* Ga5AlN6 [Cm], +2.4% biaxial strain in the (010) plane, other dimensions held: DFT (PBEsol) hole conductivity effective mass (directional harmonic mean) 0.372 mₑ, E_strain 17.67 meV per atom, mean in-plane stress (negative in compression) 10.17 GPa
* Sb₂Te₃, free-standing 2D crystal: r2SCAN+D4 VBM depth below vacuum 5.09 eV
* HgS₄SnZn [I4̄], -3% uniaxial strain along [110]: HSE06@PBE calculated band gap 2.11 eV
* Cd₂Mn₂O₇ [Fd3̄m]: DFT (PBE) net magnetic moment μ 0.36 μB per atom
* Na₂O₆Pt [R3̄], at 6 GPa: DFT (PBEsol) (remark: doubtful) average electron effective mass 1.40 mₑ
* Al₄As₂PSb [Pm], +0.8% uniaxial strain along [001]: DFT (PBEsol) (remark: doubtful) hole conductivity effective mass (directional harmonic mean) 0.366 mₑ
* CaF₂HfO₂ [R3m]: DFT (PBE) calculated density 6.361 g/cm^3, average nearest-neighbor distance 2.170 Å, unit-cell parameter a 3.721 Å, c 18.84 Å, mean bond length between the Ca site and its 8 nearest neighbours 2.426 Å
* Er₂Fe₃Sn₅ [Ibam]: DFT (PBE) unit-cell parameter a 10.17 Å, b-axis length 13.27 Å, c 6.087 Å
* Li2LuCl5 [I4/m], -2.25% uniaxial strain along [110]: DFT (LDA) (remark: doubtful) hole conductivity effective mass (directional harmonic mean) 1.091 mₑ
* ordered Cd₀.₅Zn₀.₅Se [R3̄m]: DFT (PBEsol) volume per atom 20.2 Å³ per atom
* MgGeO3 [I4/mcm], at 7.5 GPa: DFT (PBE) volume per atom 9.6 Å³ per atom [expt.: MgGeO3 (C2/c) at ambient pressure: volume = 10.88 Å³/atom (293 K, diffraction)]
* Sr2Lu2MnO6 [Cmce]: PBE+U net magnetic moment μ 0.41 μB per atom
* PtS₄Ti [P2/m]: PBE+D3(BJ) minimum distance from Ti to its nearest neighbors 2.414 Å, longest Ti bond length in the first coordination shell 2.437 Å
* Pt₂S₆Sn, free-standing 2D crystal: DFT (PBEsol) calculated band gap 2.00 eV
* As₂BGa₂Sb [P3m1]: DFT (PBEsol) formation energy per atom -0.05 eV/atom
* HgSSeTe₂Zn₃ [Cm]: DFT (LDA) average electron effective mass 0.06 mₑ
* ClDyLiP [R3m]: r2SCAN+D3(BJ) net magnetic moment μ 1.25 μB per atom
* O₄ScTa [I4̄m2]: DFT (PBEsol) Debye temperature (elastic) 428.1 K
* MoSe₆Te₂W₃ [P3m1], +1.5% biaxial strain in the (0001) plane: PBE+D3(BJ) (remark: doubtful) average electron effective mass 0.58 mₑ
* I₄PbZn [P3m1], +2.4% biaxial strain in the (0001) plane: DFT (PBEsol) hole conductivity effective mass (directional harmonic mean) 0.633 mₑ
* alpha-GeTe, +0.5% uniaxial strain along [11-20]: DFT (LDA) (remark: without LO-TO splitting) top zone-centre optical mode 134 cm-1 [expt.: unstrained GeTe (rhombohedral, R3m): highest zone-centre phonon = 122 cm⁻¹ (A1 mode, Raman)]
* orthorhombic O₃SnSr [Pnma]: DFT (PBE) unit-cell parameter a 5.819 Å, b-axis length 8.191 Å, c 5.785 Å, calculated density 6.127 g/cm^3, average nearest-neighbor distance 2.181 Å [expt.: a = 4.033 Å (perovskite, on the paper's own axes), density = 6.56 g/cm³ (orthorhombic, powder, X-ray density)]
* Ba₄O₆Pt [R3̄c]: DFT (r2SCAN) (remark: doubtful: it includes the strain energy of another functional's geometry) formation energy per atom -2.34 eV/atom
* Bi₃GeS₇Sb [P3m1]: DFT (LDA) volume per atom 23.1 Å³ per atom
* GeHfN₄Sn₂ [Cm], +1.2% shear strain between [100] and [010]: DFT (PBE) average nearest-neighbor distance 1.998 Å, minimum distance from Sn to its nearest neighbors 2.233 Å, longest Sn bond length in the first coordination shell 2.303 Å
* Cs2SnBr3I3 [R3m]: SevenNet-l3i5 (machine-learned potential) formation energy per atom -1.19 eV/atom
* GaN₃ScY [Imm2]: DFT (PBE) formation energy per atom -1.16 eV/atom
* CaCrMoO₆ [P312], on the lattice of CaTiMoO6: DFT (PBEsol) average DOS within approximately ±0.2 eV of the Fermi level 0.552 states/eV per atom, spin polarization P close to the Fermi level 100 %, maximum site-projected spin moment 1.888 Bohr magnetons
* GeScSbS4 [I-4m2]: DFT (PBE) calculated band gap 0.24 eV
* C15 Ru₂Th: MACE-MPA-0 (machine-learned potential) volume per atom 18.9 Å³ per atom [expt.: volume = 18.67 Å³/atom (diffraction)]
* Fe₄MnNi₃Pt₂ [Pm], +1% uniaxial strain along [010]: DFT (PBE) volume per atom 12.7 Å³ per atom
* In2Ga2AlP5 [Cm], -2% biaxial strain in the (010) plane: DFT (PBEsol) unit-cell parameter a 12.91 Å, b-axis length 4.022 Å, c 9.531 Å, calculated density 4.247 g/cm^3, average nearest-neighbor distance 2.362 Å, minimum distance from P to its nearest neighbors 2.317 Å